- SnFe10Ge (C2/m), on the lattice of Fe10SnPb: PBEsol calculated bandgap energy 0.0 eV
- CoFeB2 (P1): r2SCAN (remark: doubtful: it includes the strain energy of another functional's geometry) E_f -0.2 eV atom⁻¹
- AuMn4C2As (P-6m2): BEEF-vdW degree of spin polarisation around E_F -33.58 %, largest local magnetic moment (spin contribution) 2.464 μ_B
- SnAlFe14 (Cmmm): PBEsol bulk elastic modulus 175 GPa
- AuMgSb (F-43m), -2% biaxial strain in the (001) plane: PET-OMAD-S (machine-learned potential) volume per atom 22 Å3/atom
- C3Se8 (P-1), at 1 GPa: r2SCAN+D3(BJ) hole effective mass m_h* harmonically averaged over directions 0.867 m_e
- NaMgSbI6 (P312): r2SCAN G_H 7.28 GPa, VRH-averaged elastic modulus E 18.91 GPa, elastic stiffness coefficient c11 31.69 GPa, elastic stiffness coefficient c12 13.51 GPa, elastic stiffness coefficient c13 8.79 GPa
- Y2Mg (I4/mmm): HSE06 density of states within about 0.2 eV of the Fermi energy 0.790 states/eV per atom, average band velocity magnitude at E_F 2.894 10⁵ m/s
- BaKP (F-43m): LDA Poisson's ratio (Voigt–Reuss–Hill average) 0.309, v_L (polycrystal) 3.703 km/s, v_t (polycrystal) 1.948 km/s, elastic Debye temperature θ_D 199.5 K
- Zn3MnSr (Pm-3m): r2SCAN (remark: not the ground state) bulk elastic modulus 42 GPa
- Ar (R-3m), at 2 GPa: HSE06+D3 calculated bandgap energy 10.6 eV; vs experiment: Ar (fcc, Fm-3m) at ambient pressure: band gap 14.2 eV
- AlNb2V3 (P4/mmm): PBEsol volume per atom 15 Å3/atom
- CdZnSr4Si4O2S12 (P-4): MACE-MPA-0 (machine-learned potential) volume per atom 23 Å3/atom
- Al4GaN2P3 (I-4m2), +1% uniaxial strain along [001]: HSE06 cell parameter a 3.567 Å, c 24.79 Å, mass density 3.145 g/cm3, avg. NN distance r_NN 2.122 Å, shortest N–neighbor distance in the first coordination shell 2.003 Å, maximum first-shell N–neighbour separation r_max 2.008 Å
- Zr4YO10 (I4/m), +3% shear strain between [110] and [001]: r2SCAN avg. NN distance r_NN 2.196 Å, shortest Zr–neighbor distance in the first coordination shell 2.177 Å, maximum first-shell Zr–neighbour separation r_max 2.261 Å
- MnCs2I6 (Fm-3m): SevenNet-l3i5 (machine-learned potential) bulk elastic modulus 5 GPa
- TaW2Mo13 (P4/mmm): r2SCAN (remark: doubtful) density of states within about 0.4 eV of the Fermi energy 0.540 states/eV per atom
- PbBi2FeO6 (R3): PBEsol volume per atom 14 Å3/atom
- WAlSe4 (Pmmm): r2SCAN density of states within about 0.4 eV of the Fermi energy 0.520 states/eV per atom
- Ag2Cu3Ru4 (Imm2), at 2 GPa: PBEsol density of states within about 0.2 eV of the Fermi energy 0.923 states/eV per atom
- W6VTa (Cmmm): r2SCAN volume per atom 16 Å3/atom
- MnCu2Zn (P4/mmm): HSE06 total magnetic moment per atom 0.0 Bohr magnetons per atom
- Ni5Ir (P-62m), at 4 GPa: HSE06 (remark: doubtful) volume per atom 12 Å3/atom
- RuHf11 (Immm): PBEsol density of states within about 0.4 eV of the Fermi energy 1.060 states/eV per atom
- ε-FeSi: N12 lowest photon energy hν with α ≥ 10 μm⁻¹ 0.337 eV, R at 589 nm 48.79 %, index of refraction n for 589 nm light 4.217, extinction coefficient at 589 nm 2.392, index of refraction n for 193 nm light 2.844, extinction coefficient at 193 nm 3.103
- C10H6F2AuI4N2 (P-1): MS-PBEl (remark: doubtful: it includes the strain energy of another functional's geometry) E_f 0.0 eV atom⁻¹
- InYC3N6 (Cm): PET-OMAD-S (machine-learned potential) G_H 36.78 GPa, VRH-averaged elastic modulus E 98.05 GPa, Poisson's ratio (Voigt–Reuss–Hill average) 0.333, v_L (polycrystal) 6.011 km/s, v_t (polycrystal) 3.007 km/s, elastic Debye temperature θ_D 438.4 K
- fcc Ru, +0.5% biaxial strain in the (111) plane: r2SCAN volume per atom 14 Å3/atom; vs experiment: unstrained Ru (P63/mmc): volume 13.57 Å³/atom (diffraction)
- C11H7N (P21), +1.5% biaxial strain in the (001) plane: r2SCAN+D3(BJ) volume per atom 10 Å3/atom; vs experiment: unstrained C11H7N (P21): volume 10.20 Å³/atom (100 K, diffraction)
- Pd2AgCo3Sb6 (R-3): r2SCAN+rVV10 volume per atom 19 Å3/atom
- Cr2Y2C3 (C2/m), -2% biaxial strain in the (001) plane: PET-OMat-S (machine-learned potential) volume per atom 13 Å3/atom
- RbIBr6 (P-1): RS-DDH calculated minimum direct band gap 3.432 eV